Simulation summary

compound  symmetry  case  method  remark  result  expt.
body-centered cubic Ta  -  neutral native Ta interstitial, 32-atom cell  DFT (r2SCAN)  -  DOS within ~0.4 eV of EF 0.998 states/eV per atom  -
PbTe  -  (001) surface slab, about 10 Å thick, with Sn for the outermost Pb  hybrid DFT (HSE06)  doubtful: the step to a band edge, which was taken from another method's bands, may not hold here  computed minimum direct band gap 0.721 eV  -
SrO  -  (001) surface slab, about 13 Å thick  DFT (PBEsol)  -  electron affinity 1.1 eV  -
tetragonal TiAu4  I4/m  (110) slab, 13.7 Å film  DFT (r2SCAN)  -  work function Φ 5.0 eV  -
cubic ordered Mg0.75Cd0.25O  Pm-3m  -  revTPSS  doubtful: it includes the strain energy of another functional's geometry  mixing energy relative to MgO and CdO in the Fm-3m structure 134.0 meV/atom  -
zinc-blende CdSe  F-43m  (110) slab, 6.5 Å film  DFT (PBE)  -  surface energy σ 0.3 J/m2  -
orthorhombic BN  Fmm2  2D sheet, 2 layers  DFT (r2SCAN)  -  computed VBM–CBM gap 4.7 eV  BN (hexagonal, P63/mmc): band gap = 5.9 eV (monolayer, 298 K, approximate value)
trigonal Cd3SSe2  P3m1  -  DFT (PBEsol)  -  a 4.247 Å; c lattice constant 20.79 Å  -
CuPt-ordered GaP0.5As0.5  -  (11-20) slab, 8.0 Å film  HSE06@PBE  -  computed VBM–CBM gap 1.8 eV  bulk GaP0.5As0.5 (alloy, F-43m): band gap = 2.0 eV (300 K)
diaspore (HAlO2)  Pnma  (010) slab, 4.3 Å film  HSE06@PBE  -  computed minimum direct band gap 5.821 eV  -
orthorhombic Pb3BaHF7  Amm2  -  SevenNet-0 (machine-learned potential)  -  E_form -2.4 eV atom⁻¹  -
orthorhombic Na2BiSbSe4  Imma  -  revPBE+D3(BJ)  doubtful: it includes the strain energy of another functional's geometry  E_form -0.7 eV atom⁻¹  -
orthorhombic Na4AgCl5  Immm  -  DFT (PBE)  -  E_form -1.6 eV atom⁻¹  -
SrCo2P2  I4/mmm  (101) surface, 10.6 Å film  DFT (r2SCAN)  -  work function Φ 4.4 eV  -
L12 Au3Ni  Pm-3m  (111) surface, 6.9 Å film  DFT (PBE)  -  computed VBM–CBM gap 0.0 eV  -
tetragonal ordered MnSe0.5Te0.5  P4mm  2D sheet, 2 layers  rev-vdW-DF2  doubtful  work function Φ 4.2 eV  -
orthorhombic Co3NiSi8  Pmmm  As replacing Si (next to 4 Co), 1 in 16  DFT (PBE)  -  DOS within ~0.4 eV of EF 0.265 states/eV per atom  -
orthorhombic ordered Hf0.5Ti0.5Ge  Amm2  (010) slab, 7.6 Å film  r2SCAN+rVV10  doubtful: it includes the strain energy of another functional's geometry  surface energy σ 1.9 J/m2  -
CrTe  -  (10-10) surface slab, about 10 Å thick  DFT (LDA)  -  magnetic moment per atom 1.8 μB/atom  -
monoclinic ordered Si0.5Ge0.25Sn0.25  Cm  (010) slab, 7.7 Å film  DFT (PBEsol)  -  DOS within ~0.2 eV of EF 0.362 states/eV per atom  -
Pt2CuAl  P4/mmm  Ge substituting for Al, 1 in 8  DFT (r2SCAN)  -  DOS within ~0.4 eV of EF 0.201 states/eV per atom  -
rock-salt CrN  -  -  PBE+D2  not the ground state  magnetic moment per atom 1.2 μB/atom  -
Ag  Cmcm  -  DFT (PBE)  -  average volume per atom 18 Å³ per atom  Ag (Fm-3m): volume = 17.06 Å³/atom (diffraction)
hexagonal CdTe  -  (10-10) slab, 7.9 Å film  PBE+D3(BJ)  -  ionization energy 5.3 eV  CdTe (F-43m): ionisation energy = 5.8 eV